Y7InCr8Te8O48 in P-1, #2 by r2SCANh -> average volume per atom 12.1 A^3/atom
C15 GdNi2 by BEEF-vdW -> average volume per atom 16.0 A^3/atom
Mg2Co3O8 (magnesium cobalt oxide) in R-3m, #166 by r²SCAN -> average volume per atom 9.7 A^3/atom
VIn15Sb8P8 in C2 by r2SCAN+rVV10 -> average volume per atom 29.3 A^3/atom
CsDyCdSe3 (cesium dysprosium cadmium selenide) in Cmcm, #63 by HSE -> average volume per atom 32.3 A^3/atom [experimental value: volume 31.00 Å³/atom (153 K, diffraction)]
NbBO4 in I-4, #82 by r²SCAN -> average volume per atom 17.7 A^3/atom [experimental value: NbBO4 (I41/amd): volume 8.81 Å³/atom (diffraction)]
YbMgAu intermetallic in Pnma, #62 by r²SCAN -> average volume per atom 22.7 A^3/atom [experimental value: volume 23.21 Å³/atom (diffraction)]
Ti3C2As in P63/mmc by GGA-PBEsol -> average volume per atom 11.9 A^3/atom
Ni5SiP in P4/mmm, #123 by r²SCAN -> average volume per atom 10.9 A^3/atom
Ba6ZrO8 (barium zirconium oxide) in Fm-3m, #225 by r2SCAN+rVV10 -> average volume per atom 20.6 A^3/atom
ScPd2In4 intermetallic in P4/mmm, #123 by r²SCAN -> average volume per atom 20.4 A^3/atom
ScZr2N3 (scandium zirconium nitride) in P-3m1, #164 by r2SCAN+rVV10 -> average volume per atom 11.8 A^3/atom
MnAu8Sc7S16 (manganese gold scandium sulfide) in C2/m, #12 by r2SCANh -> average volume per atom 22.5 A^3/atom
Ba4Te3 (barium telluride) in I-43d, #220 by r²SCAN -> average volume per atom 40.5 A^3/atom
L21 YbAu2In by r2SCAN+rVV10 -> average volume per atom 20.5 A^3/atom [experimental value: volume 20.18 Å³/atom (diffraction)]
Mg16Cr7PN24 in Pm by r²SCAN -> average volume per atom 11.6 A^3/atom
ScCu4Sn intermetallic in F-43m, #216 by GGA-PBEsol -> average volume per atom 14.3 A^3/atom
Nd2OsSi2 (neodymium osmium silicide) in C2/m, #12 by r²SCAN -> average volume per atom 21.6 A^3/atom
Cd4MnSeS4 in I-4 by r2SCAN+rVV10 -> average volume per atom 24.9 A^3/atom
tetragonal LaVO4 in I41/amd, #141 by r²SCAN -> average volume per atom 15.2 A^3/atom [experimental value: LaVO4 (P21/c): volume 13.90 Å³/atom (293 K, diffraction)]
Y2Pt3Cu intermetallic in R-3m, #166 by r²SCAN -> average volume per atom 18.0 A^3/atom
Ce2SiBr2 in R-3m, #166 by r2SCAN+D4 -> average volume per atom 32.7 A^3/atom
Zr5As2Te4 in R-3m, #166 by vdW-DF3-opt2 -> average volume per atom 24.1 A^3/atom
Ag20Au15Ga intermetallic in Pmm2, #25 by r²SCAN -> average volume per atom 17.3 A^3/atom